First-principles data

formula	symmetry	system	measured	method	remark	result
SrZn5Bi4	P-3m1, #164	-	-	mTASK	-	calculated VBM–CBM gap 0.00 eV
C5H4N2O2	P21/m, #11	at 3 GPa	-	HISS	-	calculated smallest direct gap 4.819 eV; directionally averaged hole effective mass (harmonic mean) 6.214 m0
HfZr2S4Se2	P-3m1, #164	-	-	HSE06+D3(BJ)	-	calculated VBM–CBM gap 1.25 eV
LaTaN2O	Fmmm, #69	+3% uniaxial strain along [100]	unstrained LaTaN2O (alloy, Imma): band gap = 2.0 eV (optical measurement)	HSE03	-	calculated smallest direct gap 1.407 eV
NbW	I41/amd, #141	-	-	BLYP	-	density of states within about 0.4 eV of the Fermi energy 0.698 states/eV per atom
MnOs6Ga	P-6m2, #187	-	-	DFT-PBEsol	-	cell volume per atom 13.5 A^3/atom
W2B	I4/mcm, #140	-1.5% uniaxial strain along [001]	-	DFT (LDA)	-	density of states within about 0.2 eV of the Fermi energy 0.601 states/eV per atom
SnPo	F-43m, #216	-	-	hybrid DFT (HSE06)	without LO-TO splitting	maximum zone-center phonon frequency (no LO-TO splitting) 99 cm-1
Au3CuS2	I41/amd, #141	-	-	PET-MAD-S 1.6 (machine-learned potential)	-	lowest Γ-point phonon frequency excluding acoustic modes (imaginary reported as negative) 28.47 cm-1
Cd4S2SeTe	P3m1	-1% uniaxial strain along [0001]	-	DFT-PBEsol	-	average lateral strain 0.333 %
MgHgSe2	R3m	-	-	DFT (r2SCAN)	doubtful	calculated VBM–CBM gap 0.64 eV
ordered Si1.5Ge0.5C	Cmc21, #36	+0.5% uniaxial strain along [100]	-	hybrid DFT (HSE06)	-	maximum first-shell bond length around carbon 1.944 angstrom; average lateral strain -0.081 %